DFT results

1. HP1-SiS2 (P21/c), at 4 GPa: DFT (LDA) (remark: without LO-TO splitting) highest optical phonon frequency at Γ 602 cm⁻¹ [measured: SiS2 (bulk chain structure of edge-sharing tetrahedra, Ibam) at ambient pressure: highest zone-centre phonon 630 cm⁻¹ (Raman)]
2. orthorhombic MgZnSe2 (Pna21, orthorhombic): revPBE0 Voigt–Reuss–Hill shear modulus 21.39 GPa, E_Hill 56.53 GPa, highest zone-center phonon frequency of the computed cell 291.5 cm⁻¹, Poisson's ratio ν_H in the Hill approximation 0.321, longitudinal sound velocity v_l (polycrystalline) 4.462 km s⁻¹, transverse sound velocity v_t of the polycrystalline aggregate 2.291 km s⁻¹